First-principles data

Crystal  Symmetry  System  Method  Result  experimental value
Br₂GeI₂Rb₂  Fmm2  gap: HSE06, wavelength: 589, thickness: 500  r2SCAN+rVV10  calculated Kane energy parameter of the lowest vertical band-to-band transition 3.80 eV  -
MgGeP2  I-42d  -  r²SCAN  density 2.98 g/cm³; E_compound − E_competing phases -4 meV atom⁻¹  MgGeP2 (sphalerite, F-43m): density 2.92 g/cm³ (298 K, X-ray)
CaGeHg  P6̄2m  -  PET-OMAD, quasi-harmonic to first order (on a structure that the potential relaxed and DFT didn't)  average linear thermal expansion coefficient at room temperature (machine-learning potential) 20.4 ×10⁻⁶ K⁻¹; Grüneisen γ (300 K, ML potential) 1.87; αa(300 K) from a machine-learned interatomic potential 17.5 ×10⁻⁶ K⁻¹; αb (300 K, MLIP) 17.5 ×10⁻⁶ K⁻¹; thermal expansion coefficient along the c axis at room temperature from a machine-learned potential 26.0 ×10⁻⁶ K⁻¹  -
As₂SrZn₂  P3̄m1  temperature: 300, grain: 50  Boltzmann equation in r2SCAN  isotropic average of the lattice thermal conductivity tensor at room temperature (Boltzmann transport, r2SCAN meta-GGA) 5.01 W/m·K; lattice contribution to the thermal conductivity κ_lat (300 K, 50 nm grains, r2SCAN) 2.7 W/m·K  -
LiSbSr  Pnma  -  r²SCAN  ε∞ 8.51; lowest zone-center optical phonon frequency 62 cm⁻¹; highest zone-centre phonon wavenumber with the longitudinal-optical (LO) correction 343 cm⁻¹  -
Ca₄H₁₂Rh₂Ru  I4/mmm  -  r²SCAN  formation enthalpy -0.65 eV atom⁻¹  -
PdBi4I2  I4/mcm  -  r2SCAN+rVV10  maximum plasma energy ħω_p 4.40 eV; plasma frequency anisotropy ωp,max/ωp,mid 2.4  -
CuKP  P6̄m2  -  PBE  net magnetic moment μ 0.00 μ_B/atom  -
B₁₆CaHo₃Ni₄  I4mm  -  phonons alone in r2SCAN, at 300 K  r2SCAN electron mean free path at room temperature 10.6 nm  -
AlLiO₄Ti  P4₁22  -  r²SCAN  formation enthalpy -3.10 eV atom⁻¹  -
La2MoO6  I41/acd  -  HSE06  calculated direct gap Eg^dir 4.14 eV  optical gap 3.65 eV (at an unstated temperature, by reflection spectroscopy, on a powder)
Al₃Cu₂  P3̄m1  -  r2SCAN+rVV10, from the Fermi surface  mean plasma frequency 6.22 eV  -